Cu₂Se₃ in Immm, orthorhombic; HSE06 hybrid DFT; theoretical electronic band gap 0.00 eV
Cr3Si-type Nb₃Si, -1.2% biaxial strain in the (111) plane; vdW-DF2; theoretical electronic band gap 0.00 eV; vs expt.: unstrained Nb3Si (Pm-3n): band gap = 0 eV (a metal, no gap)
ordered SnS₁.₅Se₀.₅ in P1̄, triclinic; LDA (VWN); theoretical electronic band gap 0.95 eV
Au₂NaRb₃As₂ in Pm, monoclinic; PBEsol+D3(BJ); theoretical electronic band gap 0.72 eV
Ge₂H₁₂B₂N₂ in P2₁/c, monoclinic; HSE06 hybrid DFT; theoretical electronic band gap 5.10 eV
stannite SnCu₂BeSe₄ in I4̄2m, tetragonal; HSE06 hybrid DFT; theoretical electronic band gap 0.62 eV
Li2S in Pnma; PBEsol+D3; theoretical electronic band gap 3.70 eV
AgIn₅SeS₇ in R3m, rhombohedral; HSE06 hybrid DFT; theoretical electronic band gap 0.98 eV
Al4As3Sb in P-4m2; DD-PBE0; theoretical electronic band gap 1.49 eV
C₂H₈FN₄O₄P in Cc, monoclinic; DD-r2SCANH; theoretical electronic band gap 9.31 eV
CO₂-III, +2.4% uniaxial strain along [100], other dimensions held; rev-vdW-DF2; theoretical electronic band gap 6.37 eV
Ga₆NP₅ in P3m1, trigonal, -1% biaxial strain in the (0001) plane; HSE06 hybrid DFT; theoretical electronic band gap 0.39 eV
WHf₂ in C2/m, monoclinic; DFT-LDA; theoretical electronic band gap 0.00 eV
AuPd₅ in C2/m, monoclinic; HSE06 hybrid DFT; theoretical electronic band gap 0.00 eV
Se in Cmcm, orthorhombic; DSH; theoretical electronic band gap 1.82 eV; vs expt.: Se (hexagonal selenium, P3121): band gap = 1.8 eV (quoted experimental value)
Sn₄Cu₃Au in C2/m, monoclinic, -0.8% biaxial strain in the (100) plane; r2SCAN meta-GGA; theoretical electronic band gap 0.00 eV